| Crystal | Space group | System | Functional | Mean atomic volume [Å³/atom] | lab value |
|---|---|---|---|---|---|
| Pd12Cu3Sn4 | #220 | - | DFT-r2SCAN | 15.7 | - |
| Ti2SiC MAX phase | - | - | DFT-r2SCAN | 12.9 | - |
| Ca2Fe2N3 | #12 | - | DFT-r2SCAN | 13.2 | - |
| InOCl | #160 | - | r2SCAN+rVV10 | 17.7 | - |
| K2NaSc4Cu5Sn5 | #156 | - | r2SCAN+rVV10 | 25.6 | - |
| TiW2Co9 | R-3m | - | DFT-r2SCAN | 11.3 | - |
| ScW2N4 | #58 | - | DFT-r2SCAN | 11.3 | - |
| BaAc2SbTe2 | #164 | - | r2SCAN+rVV10 | 39.5 | - |
| GaAl(NH3)Se3 | #4 | - | rev-vdW-DF2 | 17.7 | - |
| Ba5V3O12Cl apatite | - | - | r2SCAN+U | 17.9 | volume = 17.76 Å³/atom (diffraction) |
| Eu4ZrN4 | #166 | - | DFT-r2SCAN | 17.8 | - |
| Mg2RhAgSb2 | #122 | - | r2SCAN+rVV10 | 21.1 | - |
| Ba4Te3 | #221 | - | r2SCAN+rVV10 | 48.2 | - |
| LiAlSi2O3N2 | P63/mmc | - | DFT-r2SCAN | 9.5 | - |
| PrIF2 | P-3m1 | - | r2SCAN+rVV10 | 23.8 | - |
| Cs2RbBi2Ta3O12 | #8 | - | r2SCAN+rVV10 | 16.0 | - |
| Cu2CdGeO4 | #121 | - | DFT-r2SCAN | 12.7 | - |
| InAlP2 | #26 | - | DFT-r2SCAN | 23.0 | - |
| Hf2GeSi3 | Amm2 | - | DFT-r2SCAN | 16.6 | - |
| La2TmRu2 | #139 | - | DFT-r2SCAN | 22.0 | - |
| CuIrTe4 | #148 | no spin | r2SCAN+rVV10 | 23.3 | - |
| Sc2MgCo2 | P4/mbm | - | DFT-r2SCAN | 17.4 | - |
| Cs3Ga13As10 | #200 | - | r2SCAN+rVV10 | 24.2 | - |
| Ba3Cu3Sc3InO12 | I222 | - | r2SCAN+U | 13.7 | - |
| Zr3InC2Bi | #10 | - | DFT-r2SCAN | 18.4 | - |
| Ba2Fe2SiO7 | P21 | - | r2SCAN+U | 15.8 | - |
| Zr11TiGe2N4Te2 | #25 | - | DFT-r2SCAN | 17.3 | - |
| Na2TeO4 | #60 | - | revTPSS | 13.3 | volume = 13.22 Å³/atom (diffraction) |
| ZrOs | Pm-3m | - | DFT-r2SCAN | 17.5 | volume = 17.37 Å³/atom (diffraction) |
| RuIr2Sn7 | #139 | - | DFT-r2SCAN | 20.8 | - |
| V2WRe4Al | #139 | - | DFT-r2SCAN | 14.3 | - |
| Co4GaGe3 | R3 | - | DFT-r2SCAN | 12.2 | - |